1. anatase-type ZrO2 in I41/amd, under uniaxial strain of +1% in the [001] direction: PBEsol energy relative to the unstrained cell 0.485 meV/atom, uniaxial stress, positive in tension 1.250 GPa
2. TaNbMo4 in F-43m: WC (remark: doubtful: it includes the strain energy of another functional's geometry) formation energy 0.07 eV/atom
3. TaKO3 in Pm-3m, -4.5% strain along [111], no Poisson relaxation: PBE (remark: doubtful) static dielectric constant 131.9; vs expt.: unstrained TaKO3 (perovskite, Pm-3m): static permittivity 243 (295 K)
4. L10 PdFe: PBEsol density of states within about 0.2 eV of the Fermi level 0.638 states/eV per atom, mean Fermi velocity 4.846 10⁵ m/s, spin polarisation near the Fermi level -56.02 %, largest spin moment on one atom 2.868 μB; vs expt.: ordered moment 3.01 μB (for Fe, extrapolated from room temperature to 0 K, by neutron diffraction)
5. Ba2OI2 in Cmmm: MACE-MPA-0+D3(BJ) (machine-learned potential) volume 34.5 Å³/atom
6. B-Nb2O5, under uniaxial strain of +1.6% in the [010] direction: PBEsol longest distance from O to its first shell of neighbours 2.200 Å, mean transverse strain -0.419 %
7. Mo2SSe2Te in P3m1, -1.5% biaxial strain in the (0001) plane: PBE+D3(BJ) volume 19.6 Å³/atom
8. Co9NbVTi in P4mm: PBE formation energy -0.20 eV/atom
9. T′-La2PdO4 in I4/mmm: PBE (remark: doubtful: it includes the strain energy of another functional's geometry) formation energy -2.60 eV/atom
10. Fe2GeO4 in Fd-3m: PBEsol density of states within about 0.4 eV of the Fermi level 0.451 states/eV per atom, spin polarisation near the Fermi level -98.67 %, largest spin moment on one atom 3.396 μB; vs expt.: ordered moment 3 μB (for Fe, give or take 0.1, in a non-coplanar order with six propagation vectors, by neutron diffraction, on a single crystal)
11. Al3PAs2 in I-4m2: PBE transverse speed of sound in a polycrystal 3.628 km/s, elastic Debye temperature 424.4 K
12. RhKRbF6 in F-43m: PBE (remark: doubtful: it includes the strain energy of another functional's geometry) formation energy -2.22 eV/atom
13. Cr2YLaO6 in R3: MACE-MPA-0 (machine-learned potential) volume 12.0 Å³/atom
14. cubic CsO4Cl in F-43m, under uniaxial strain of -1% in the [110] direction: PBE mean electron effective mass 0.57 m_e
15. PbCd3Se4 in Pm-3m: PBE density 7.066 g/cm³, mean distance to the nearest neighbour 2.935 Å, lattice constant a 5.869 Å, mean distance from the Pb site to its 6 nearest neighbours 2.935 Å
16. ordered PbS0.5Se0.5 in R-3m, at 2 GPa: HSE06 computed band gap 0.79 eV; vs expt.: PbS0.5Se0.5 (alloy, Fm-3m) at ambient pressure: band gap 0.33 eV (300 K)
17. Al4TeSe2S in P3m1: r2SCAN+rVV10 shear modulus (Hill average) 18.26 GPa, Young's modulus (Hill average) 45.58 GPa, elastic constant C11 97.34 GPa, elastic constant C12 26.49 GPa, elastic constant C13 9.41 GPa
18. InBN2 in Cm, at 12 GPa: LDA density of states within about 0.4 eV of the Fermi level 0.086 states/eV per atom
19. TlLiGe in P63mc: PBEsol volume 21.6 Å³/atom
20. Ge3N4 in I-43d, -2.25% biaxial strain in the (110) plane: rev-vdW-DF2 (remark: doubtful) hole mass (harmonic mean over directions) 1.492 m_e
21. Ti3CN2 in P-3m1: GFN1-xTB (tight binding) bulk modulus 245 GPa
22. PtNi in R-3m, under uniaxial strain of +1.2% in the [0001] direction: PBEsol mean transverse strain -0.286 %
23. BaSrPb2O6 in Fm-3m: WC lowest optical phonon at the zone centre (negative if imaginary) -203.4 cm⁻¹
24. AuNaO in Pnma, at 8 GPa: r2SCAN volume 13.2 Å³/atom
25. zinc-blende BP: r2SCAN computed band gap 1.42 eV; vs expt.: band gap 2.0 eV (zinc blende)
26. Sn2RbKO3 in R-3m, +1.6% (0001) biaxial strain, out-of-plane dimension fixed: LDA mean distance to the nearest neighbour 2.311 Å, shortest distance from K to its first shell of neighbours 3.022 Å, longest distance from K to its first shell of neighbours 3.022 Å
27. Mn2P2O7 in P21/c, (001) plane strained biaxially by -1.6%: LDA (remark: not the ground state) lattice constant a 4.432 Å, lattice constant b 9.952 Å, lattice constant c 5.405 Å, density 3.984 g/cm³, mean distance to the nearest neighbour 1.622 Å, shortest distance from Mn to its first shell of neighbours 2.038 Å; vs expt.: unstrained Mn2P2O7 (C2/m): density 3.707 g/cm³
28. t-HfO2, under uniaxial strain of -2.4% in the [001] direction: WC computed band gap 4.33 eV; vs expt.: unstrained HfO2 (phase not stated): band gap 5.55 eV
29. ordered Mg0.75Zn0.25O in P4/mmm, under uniaxial strain of -1.2% in the [001] direction: GLLB-SC computed band gap 4.74 eV
30. PtAu in P-6m2, +1.5% biaxial strain in the (0001) plane: revPBE lowest optical phonon at the zone centre (negative if imaginary) 25.31 cm⁻¹
31. L12-ordered Fe3Pt: PW91 net magnetic moment 2.12 μB/atom; vs expt.: saturation moment per atom 2.24 μB (Cu3Au type, 0 K, ordered state)
32. Ag2TeO3 in C2/m, -3% strain along [100], no Poisson relaxation: PBEsol (remark: doubtful) hole mass (harmonic mean over directions) 1.087 m_e